Simulation summary

GdPtBi in F-43m by DFT (PBEsol) (remark: without LO-TO splitting) -> highest zone-center phonon 131 cm⁻¹; vs experimental value: highest zone-centre phonon = 140 cm⁻¹ (single crystal, infrared reflectivity)
CuCl in Fm-3m by PET-MAD-S 1.6 (machine-learned potential) -> volume 16.3 Å³ per atom; vs experimental value: CuCl (P63mc): volume = 21.25 Å³/atom (diffraction)
Ag3Cu3Sn2 in Pm by MACE-MPA-0 (machine-learned potential) (remark: without LO-TO splitting) -> highest zone-center phonon 158 cm⁻¹
W3MoS8 in P-6m2, +2.25% shear strain between [1-100] and [0001] by DFT (PBEsol) -> hole mass (harmonic mean over directions) 0.638 m_e